DFT results

Task: estimate the HSE06 hybrid DFT result for La₂CuAlO₆ in R3̄, no. 148.
Answer: calculated energy band gap 2.39 eV

Q: What does rev-vdW-DF2 give for ZrTaS4 in P2/m?
A: The formation enthalpy is -1.35 eV/atom.

Task: estimate the r2SCAN+rVV10 result for GdMnSc22Te12Se24 in Pmm2 (remark: the magnetic order is undecided).
Answer: max. atomic moment 6.99 μB, saturation magnetization 0.08 T and energy of the lowest non-ferromagnetic order relative to the ferromagnetic state 0.0 meV per magnetic atom

Task: estimate the HSE06 hybrid DFT result for lutetium disilicate (Lu₂Si₂O₇) in C2/m, no. 12.
Answer: calculated energy band gap 6.49 eV
When it is measured, the optical gap is 7.15 eV (10 K, exciton peak in synchrotron VUV luminescence excitation).

Task: estimate the r2SCAN+rVV10 result for the (10-13) surface of CsMgBi in P63/mmc.
Answer: surface formation energy 0.40 J/m^2

Task: estimate the r2SCAN meta-GGA result for Co₃SiN₄ in Pmn2₁, no. 31.
Answer: max. atomic moment 2.15 μB, saturation magnetization 0.00 T and absolute spin polarisation at the Fermi level 0.00 %

Task: estimate the r2SCAN meta-GGA result for Fe₃GaC in R3̄m, no. 166.
Answer: modulus of rigidity (G) 79 GPa and elastic modulus 203 GPa

Q: What does r2SCAN+rVV10 give for BaAc5Sb2TeS3 in P4/mmm (no spin)?
A: The ρ_calc is 7.08 g/cc, the cohesive energy of the solid is 5.16 eV/atom and the density of states at the Fermi level is 0.371 per eV per atom.

Q: What does r2SCAN, against HSE06's band edges give for the point defect Clᵢ in Sc₂GaAlO₆ in P2₁/c, no. 14?
A: The E_C − E_D is 3.40 eV and the acceptor ionisation energy (E_A − E_V) is 3.27 eV.

Q: What does r2SCAN+rVV10 give for SiTe₃ in Pnma, no. 62?
A: The formation enthalpy is 0.01 eV/atom.

Task: estimate the r2SCAN meta-GGA result for KNb₂CS₂ in P3̄m1, no. 164.
Answer: ρ_calc 4.89 g/cc, energy above the convex hull of competing phases 61 meV/atom, cohesive energy of the solid 5.65 eV/atom and density of states at the Fermi level 0.21 per eV per atom

Q: What does r2SCAN meta-GGA give for nickel digermanide (NiGe₂) in Pnnm, no. 58?
A: The ρ_calc is 7.37 g/cc, the energy above the convex hull of competing phases is 107 meV/atom, the cohesive energy of the solid is 4.19 eV/atom and the density of states at the Fermi level is 0.35 per eV per atom.

Task: estimate the DFT (PBEsol) result for Ta₂MoHg(001) surface in P4/nmm, no. 129.
Answer: electron work function 4.53 eV

Task: estimate the HSE06 hybrid DFT result for Al₂SiS in I4̄2d, no. 122.
Answer: magnetic moment 0.00 μ_B/atom

Q: What does r2SCAN meta-GGA give for the (10-11) surface of AcCo2Al9 in P6/mmm (no spin)?
A: The electron work function is 3.68 eV.

Task: estimate the HSE06 hybrid DFT result for SbO(AsO₄) in P2₁2₁2₁, no. 19.
Answer: calculated smallest direct gap 3.99 eV

Task: estimate the PBEsol ΔSCF, scaled to measurement result for olivine-type Ca₂SiSe₄.
Answer: estimated energy of the first Ce³⁺ 4f–5d absorption band 2.77 eV

Task: estimate the the study of doping limits (r2SCAN+rVV10, against HSE06's band edges) result for In₄AsP₃ in P4̄3m, no. 215.
Answer: CBM energy minus n-type Fermi-level pinning energy -0.92 eV and Fermi-level limit for hole doping, measured upward from the top of the valence band -0.47 eV

Q: What does HSE06 hybrid DFT give for chalcopyrite silver gallium ditelluride?
A: The calculated smallest direct gap is 1.23 eV.
Experiment gives AgGaTe2 (I-42d) a band gap of 1.32 eV (chalcopyrite, 298 K, direct).

Q: What does r2SCAN meta-GGA give for SrAu₂O₄ in I4₁/a, no. 88?
A: The mean atomic volume is 14.0 A^3/atom.
Experiment gives it a volume of 13.88 Å³/atom (diffraction).

Task: estimate the r2SCAN meta-GGA result for Au₃Ti₆N₄ in P3̄1m, no. 162 (non-spin-polarized).
Answer: formation enthalpy -1.37 eV/atom

Q: What does r2SCAN meta-GGA give for Zr₃TeO₈ in P2₁/c, no. 14?
A: The mean atomic volume is 12.6 A^3/atom.

Task: estimate the a fit to the RPA's screening (on r2SCAN's bands) result for LiCuAlBS₄ in Pc, no. 7.
Answer: range-separation parameter μ 1.29 Å⁻¹

Task: estimate the a learned potential, on a structure that the potential relaxed and DFT didn't result for BeSi₄O₉ in C2, no. 5.
Answer: volume after relaxation with a machine-learning interatomic potential instead of DFT 11.62 A^3/atom, ΔE_f with both energy and relaxation from an ML potential instead of DFT -3.163 eV/atom and machine-learned force field energy above the hull of competing phases (MLFF-optimised geometry, not optimised by DFT) 24 meV/atom

Q: What does HSE06 hybrid DFT give for RuOF₂ in P6/mmm, no. 191?
A: The calculated smallest direct gap is 2.32 eV.

Q: What does HSE06 hybrid DFT give for Mo₂SiS₆ in Aem2, no. 39?
A: The calculated energy band gap is 2.01 eV.

Task: estimate the r2SCAN meta-GGA result for Li₆OTe₂ in Fm3̄m, no. 225.
Answer: magnetic moment 0.00 μ_B/atom

Task: estimate the r2SCAN meta-GGA result for YHf₂N₄ in I4̄2d, no. 122.
Answer: bulk modulus B_0 155 GPa

Task: estimate the r2SCAN meta-GGA result for PaAl3 in Pm-3m.
Answer: square root of the Fermi-surface average of v_F² 4.75 10⁵ m/s, ω_p,a 5.94 eV, plasma frequency along the b axis 5.94 eV and plasma frequency along the c axis 5.94 eV

Task: estimate the r2SCAN meta-GGA result for FeCo3Ga4 in P4/mmm.
Answer: calculated energy band gap 0.00 eV

Q: What does r2SCAN meta-GGA give for Ca₁₀(O₂)(PO₄)₆(0001) surface in P3̄, no. 147?
A: The surface formation energy is 0.79 J/m^2.

Q: What does r2SCAN+U give for AgMo2O7 in P21?
A: The max. atomic moment is 0.45 μB, the saturation magnetization is 0.00 T and the energy of the lowest non-ferromagnetic order relative to the ferromagnetic state is -27 meV per magnetic atom.